{"compound": "CsCl-type NpTe", "method": "MS1", "average DOS within approximately ±0.2 eV of the Fermi level [states/eV per atom]": 3.010, "Fermi velocity averaged over the Fermi surface [10⁵ m/s]": 0.934, "spin polarisation near the Fermi level [%]": 95.69, "largest atomic spin magnetic moment [Bohr magnetons]": 4.411}
{"compound": "ordered Rb0.25Li0.75InH", "space_group": "Pm, monoclinic", "method": "DFT-PBEsol", "remark": "doubtful: the gap is so narrow that the bands may be inverted", "electron effective mass [m0]": 0.04}
{"compound": "ordered CsCaAs0.25P0.25Sb0.5", "space_group": "Aem2, orthorhombic", "method": "DFT-PBEsol", "remark": "doubtful: two programs disagree under PBEsol", "electron effective mass [m0]": 0.31}
{"compound": "Cs2Sn2STe2", "space_group": "C2/m, monoclinic", "method": "hybrid DFT (HSE06)", "remark": "doubtful", "electron effective mass [m0]": 0.19}
{"compound": "RaAgSF", "space_group": "P4/nmm, tetragonal", "system": "-1.5% uniaxial strain parallel to [001]", "method": "DFT (r2SCAN)", "calculated lowest direct bandgap [eV]": 1.704}
{"compound": "C18H10Cl2As2O4", "space_group": "P21/c, monoclinic", "method": "PBEsol+D3(BJ)", "average DOS within approximately ±0.4 eV of the Fermi level [states/eV per atom]": 0.071}
{"compound": "PbSnSe3", "space_group": "Amm2, orthorhombic", "method": "hybrid DFT (HSE06)", "remark": "doubtful: the cells may differ in a second way, such as a distortion that only some of them made, so their differences needn't come from the stated change", "calculated VBM–CBM gap [eV]": 0.0}
{"compound": "SiMnSe4", "space_group": "C2/m, monoclinic", "system": "(100) biaxial strain, ε = +1%", "method": "HSE12s", "net spin moment [μB/atom]": 0.5}
{"compound": "K2CdSiTe4", "space_group": "Fmm2, orthorhombic", "system": "(010) biaxial strain, ε = +1.5%", "method": "hybrid DFT (HSE06)", "calculated lowest direct bandgap [eV]": 1.525, "hole eff. mass (directional harmonic avg.) [m0]": 0.612, "elastic strain energy [meV atom⁻¹]": 1.934, "mean in-plane normal stress in the tension-positive convention [GPa]": 0.602}
{"compound": "ZnAg7", "space_group": "Fm-3m, cubic", "method": "RPA@r2SCAN", "remark": "doubtful: it includes the strain energy of another functional's geometry", "formation energy from the elements [eV/atom]": 0.0}
{"compound": "AlBN2", "space_group": "P3m1, trigonal", "method": "DFT (LDA)", "polycrystalline shear wave velocity [km/s]": 6.814, "elastic Debye temperature θD [K]": 1127}
{"compound": "famatinite Cu3SbS4", "space_group": "I-42m", "system": "+0.5% uniaxial strain along [001]", "lab value": "unstrained Cu3SbS4 (I-42m): volume = 19.49 Å³/atom (diffraction)", "method": "DFT (r2SCAN)", "atomic volume [Å^3/atom]": 19}
{"compound": "CrWN2", "space_group": "Cm, monoclinic", "system": "(001) biaxial strain, ε = -1.5%", "method": "DFT-PBEsol", "cell parameter a [Å]": 4.835, "unit-cell edge length b [Å]": 2.832, "c-axis length [Å]": 5.554, "density [g/cm^3]": 12.04, "average distance from each atom to its closest neighbor [Å]": 2.080, "minimum distance from N to its nearest neighbors [Å]": 2.069}
{"compound": "Ca4Zn2N2AsP", "space_group": "Pm", "system": "on the lattice of Sr4Zn2N2AsP", "method": "hybrid DFT (HSE06)", "average distance from each atom to its closest neighbor [Å]": 2.260, "average distance from the Ca site to its first coordination shell [Å]": 2.570}
{"compound": "GeSSe", "space_group": "Pm", "method": "HSEsol", "calculated lowest direct bandgap [eV]": 0.510}
{"compound": "Sn3Pb3STe5", "space_group": "Cm, monoclinic", "method": "DFT (r2SCAN)", "atomic volume [Å^3/atom]": 33}
{"compound": "ordered Cd0.5Zn0.5Se0.75Te0.25", "space_group": "C2, monoclinic", "method": "vdW-DF-C09", "hole eff. mass (directional harmonic avg.) [m0]": 0.188}
{"compound": "BiAs7O12", "space_group": "P1, triclinic", "method": "r2SCAN+D3(BJ)", "calculated lowest direct bandgap [eV]": 3.098}
{"compound": "K4F3Br", "space_group": "Pmmm, orthorhombic", "method": "DFT (LDA)", "calculated VBM–CBM gap [eV]": 4.1}
{"compound": "PdGeS3", "space_group": "C2/m, monoclinic", "method": "hybrid DFT (HSE06)", "onset energy of strong light absorption (abs. coeff. 10/μm) [eV]": 2.922, "reflectance R at λ = 589 nm [%]": 24.55, "index of refraction at 589 nm": 2.964, "589 nm extinction coefficient": 0.000, "index of refraction at 193 nm": 2.361, "193 nm extinction coefficient": 1.371}
{"compound": "Cs3KRb2O6", "space_group": "Imm2, orthorhombic", "method": "hybrid DFT (HSE06)", "calculated VBM–CBM gap [eV]": 3.2}
{"compound": "NaCaPbNbO6", "space_group": "F-43m", "system": "on the lattice of NaSrPbNbO6", "method": "DD-RSH-CAM", "calculated lowest direct bandgap [eV]": 4.462}
{"compound": "C4H24Cl2N8NiO8Te4", "space_group": "P-1, triclinic", "method": "rVV10", "formation energy from the elements [eV/atom]": -0.2}
{"compound": "Pd2Ni", "space_group": "I4/mmm", "system": "spins ferromagnetic", "method": "HSE03", "remark": "doubtful: the run may have ended in a false, metastable or unconverged electronic or spin state", "net spin moment [μB/atom]": 0.6}
{"compound": "WRu8", "space_group": "I4/mmm", "method": "SCAN", "average DOS within approximately ±0.2 eV of the Fermi level [states/eV per atom]": 1.044}
{"compound": "Cu3AsSe4", "space_group": "Pmm2, orthorhombic", "method": "PBEsol+D3(BJ)", "remark": "doubtful: it includes the strain energy of another functional's geometry", "energy difference ΔE with respect to the I-42m ordered configuration [meV atom⁻¹]": 50.98}
{"compound": "NbPt6Zn", "space_group": "P4/mmm, tetragonal", "method": "DFT (LDA)", "average DOS within approximately ±0.2 eV of the Fermi level [states/eV per atom]": 0.524}
{"compound": "HfFePd6", "space_group": "P4/mmm, tetragonal", "system": "-2.4% (001) biaxial strain, out-of-plane dimension fixed", "method": "DFT (LDA)", "average DOS within approximately ±0.2 eV of the Fermi level [states/eV per atom]": 0.546, "spin polarisation near the Fermi level [%]": -26.14, "largest atomic spin magnetic moment [Bohr magnetons]": 3.264, "magnetocrystalline anisotropy energy E_MCA (positive favors an easy axis) [meV atom⁻¹]": 0.012, "E_MCA/V (easy axis positive) [MJ/m³]": 0.145, "orbital part of the moment on the most strongly magnetic element [Bohr magnetons]": 0.082}
{"compound": "BaGa6", "space_group": "Cmcm, orthorhombic", "method": "DFT-PBEsol", "atomic volume [Å^3/atom]": 21}
{"compound": "PtNO2F6", "space_group": "Cmmm", "system": "-1.6% uniaxial strain along [010]", "method": "r2SCAN+D3(BJ)", "average DOS within approximately ±0.2 eV of the Fermi level [states/eV per atom]": 0.542, "spin polarisation near the Fermi level [%]": -94.01, "largest atomic spin magnetic moment [Bohr magnetons]": 0.479, "elastic strain energy [meV atom⁻¹]": 0.459, "σ_uniaxial (tensile > 0) [GPa]": -0.609}
{"compound": "ordered PtSSe0.5Te0.5", "space_group": "P21/m, monoclinic", "method": "r2SCAN+D3(BJ)", "atomic volume [Å^3/atom]": 21}
{"compound": "TaPdNi2", "space_group": "P4/mmm, tetragonal", "method": "DFT-PBEsol", "average DOS within approximately ±0.2 eV of the Fermi level [states/eV per atom]": 1.254, "Fermi velocity averaged over the Fermi surface [10⁵ m/s]": 1.975}